{"compound": "Y3RhPd2Sn3", "space_group": "P-62m", "method": "r2SCAN meta-GGA", "mean atomic volume [Å³/atom]": 21}
{"compound": "Ni2CuAl5", "space_group": "R3m", "method": "r2SCAN meta-GGA", "mean atomic volume [Å³/atom]": 14}
{"compound": "CuBiO3", "space_group": "P2_1/c", "method": "MACE-MPA-0 (machine-learned potential)", "mean atomic volume [Å³/atom]": 15}
{"compound": "ZrMnIrSi", "space_group": "F-43m", "method": "SevenNet-l3i5 (machine-learned potential)", "mean atomic volume [Å³/atom]": 15}
{"compound": "Mg3SSe2", "space_group": "Immm", "method": "HSE06 hybrid DFT", "mean atomic volume [Å³/atom]": 19}
{"compound": "PdNi3", "space_group": "P4/mmm", "method": "DFT (PBEsol)", "mean atomic volume [Å³/atom]": 12}
{"compound": "FePt2Mn", "space_group": "Cmmm", "method": "HSE12s", "mean atomic volume [Å³/atom]": 15}
{"compound": "MnSn2 (manganese distannide)", "space_group": "I4/mcm", "method": "DFT (PBEsol)", "mean atomic volume [Å³/atom]": 19, "measured": "volume = 19.94 Å³/atom (157 K, diffraction)"}
{"compound": "Ni3CuAl2", "space_group": "P4/mmm", "method": "r2SCAN meta-GGA", "mean atomic volume [Å³/atom]": 11}
{"compound": "YInCu2Sn2S6", "space_group": "C2", "method": "r2SCAN meta-GGA", "mean atomic volume [Å³/atom]": 22}
{"compound": "Ba2SrSnO", "space_group": "P4/mmm", "method": "DFT-LDA", "mean atomic volume [Å³/atom]": 29}
{"compound": "Pb3ZrTiSnO9", "space_group": "Cm", "method": "MACE-MPA-0 (machine-learned potential)", "mean atomic volume [Å³/atom]": 14}